First-principles data

| crystal | space group | system | functional | remark | result | lab value |
|---|---|---|---|---|---|---|
| WSe2 | - | two-dimensional crystal, bilayer, one layer rotated by 180°, Se at the hollow site | HSE06@PBE | doubtful: the step to a band edge, which was taken from another method's bands, may not hold here | calculated smallest direct gap 2.253 eV | - |
| GaSb | - | two-dimensional crystal, double layer, interlayer rotation 180°, Sb at the Ga top site | r2SCAN+D3(BJ) | - | average DOS within approximately ±0.2 eV of the Fermi level 0.387 states/eV per atom; interlayer binding energy of the bilayer 0.424 J/m^2 | - |
| HfWN2 | P-3m1 | - | DFT-PBE | - | formation energy from the elements -0.77 eV/atom | - |
| Pb2Sn2S2TeSe | Pm | 1 + 1 superlattice | DFT-r2SCAN | - | formation energy from the elements -0.49 eV/atom | - |
| CdZnSSe | P3m1 | - | PET-OMAD-S (machine-learned potential) | - | mean atomic volume 23.5 Å³ per atom | - |
| Al2AsPS4Se4 | P2 | superlattice with a 1 + 1 repeat | PET-MAD-S 1.6+D3(BJ) (machine-learned potential) | - | K_0 19 GPa | - |
| hcp Pd | P63/mmc | - | DFT-PBE | doubtful | average DOS within approximately ±0.4 eV of the Fermi level 1.783 states/eV per atom | - |
| MoSeTe | - | two-dimensional crystal | PBE+D3(BJ) | - | a-axis lattice constant 3.393 angstrom; mean nearest-neighbour distance 2.600 angstrom; separation of the outermost nuclei along the surface normal 3.498 angstrom | - |
| Co2Pt3Ni3 | Pmmm | - | DFT-PBE | - | net spin moment 0.88 μ_B/atom | - |
| V4Ga2PN | P-3m1 | 1 + 1 superlattice | SCAN | doubtful: it includes the strain energy of another functional's geometry | formation energy from the elements -0.57 eV/atom | - |
| GaTe | - | two-dimensional crystal | DFT (LDA) | - | valence band maximum below the vacuum level 5.57 eV | - |
| TaNbC2 | P-6m2 | - | DFT-PBE | - | average DOS within approximately ±0.4 eV of the Fermi level 0.756 states/eV per atom | - |
| BiSbSe2Te | - | two-dimensional crystal, double layer, interlayer rotation 180°, Se at the Te top site | r2SCAN+D3(BJ) | doubtful: it includes the strain energy of another functional's geometry | interlayer binding energy of the bilayer 0.298 J/m^2 | - |
| AgCuNiSn | Pm | superlattice with a 4 + 4 repeat | MACE-MPA-0 (machine-learned potential) | - | mean atomic volume 15.6 Å³ per atom | - |
| BInP2 | P-4m2 | - | PET-MAD-S 1.6 (machine-learned potential) | - | Debye temperature from elastic wave velocities 462.3 K | - |
| Zr2SeTe3 | P3m1 | - | PBE+D3(BJ) | - | formation energy from the elements -1.00 eV/atom | - |
| SnSeTe | - | two-dimensional crystal, bilayer, parallel stacking, Te over Te | DFT (LDA) | doubtful | work function Φ 5.61 eV | - |
| Al2PAs | P-4m2 | - | GLLB-SC | - | CBM effective mass 0.31 mₑ | - |
| Cd2SSe | P6_3mc | - | DFT-PBEsol | - | CBM effective mass 0.08 mₑ | - |
| Y2TaNbO8 | P2 | superlattice with a 1 + 1 repeat | SCAN | - | harmonic mean of the directional hole effective masses 1.797 mₑ | - |
| NiPdAgSn | P4/mmm | superlattice with a 2 + 2 repeat | SevenNet-l3i5 (machine-learned potential) | doubtful: it relaxed to a cell whose proportions differ from the given one's by over 8% | formation energy from the elements -0.24 eV/atom | - |
| TaRuRhCo | Pmmm | - | DFT-PBEsol | - | mean atomic volume 13.4 Å³ per atom | - |
| AlGaNP | Pc | superlattice with a 2 + 2 repeat | PET-MAD-S 1.6 (machine-learned potential) | - | shear modulus (VRH average) 64.25 GPa; modulus of elasticity (Hill average) 162.4 GPa; Poisson's ratio from the Hill-averaged bulk and shear moduli 0.264; Vickers hardness (empirical model) 9.702 GPa; speed of sound (longitudinal, polycrystalline) 7.202 km s⁻¹; isotropic aggregate V_S 4.079 km s⁻¹ | - |
| SnSb | P6/mmm | superlattice with a 1 + 1 repeat | DFT-PBEsol | - | mean atomic volume 27.4 Å³ per atom | SnSb (Fm-3m): volume = 28.79 Å³/atom (diffraction) |